First-principles data

r²SCAN predicts that BaMn2Cu3GeAs2 (P4mm) has a V/N of 18.1 Å³/atom. r²SCAN+rVV10 gives YZrAsS5 (P21) a V/N of 20.6 Å³/atom. r²SCAN gives Ba2NiRuTe6 (P21/c) a V/N of 31.6 Å³/atom. r²SCAN+rVV10 predicts that NbAsO3 (P21/m) has a V/N of 15.8 Å³/atom. r²SCAN gives CrMn2Pd (I-4m2) a V/N of 14.8 Å³/atom. r²SCAN gives SrAgNbO4 (P3) a V/N of 14.6 Å³/atom. r²SCAN+U predicts that AuCrF3 (P4mm) has a V/N of 14.7 Å³/atom. r²SCAN+rVV10 gives Na2AuHgSbTe (P-6m2) a V/N of 27.0 Å³/atom. r²SCAN+rVV10 predicts that Ge3Sb16Se30 (P3m1) has a V/N of 34.4 Å³/atom. r²SCAN gives InBS3 (P-1) a V/N of 20.0 Å³/atom. In the lab, SrS (Fm-3m) shows a volume of 27.27 Å³/atom (diffraction). r²SCAN gives SrS (P63/mmc) a V/N of 27.6 Å³/atom. r²SCAN gives Sr2TiSiO6 (P212121) a V/N of 13.5 Å³/atom. r²SCAN predicts that Mn5AgGe4 (P-3) has a V/N of 15.2 Å³/atom. r²SCAN+rVV10 predicts that Sn3MoO6 (P21/c) has a V/N of 14.6 Å³/atom. r²SCAN predicts that MnGaSi (Imma) has a V/N of 15.1 Å³/atom. r²SCAN gives CrAuAl2 (P-3m1) a V/N of 16.5 Å³/atom.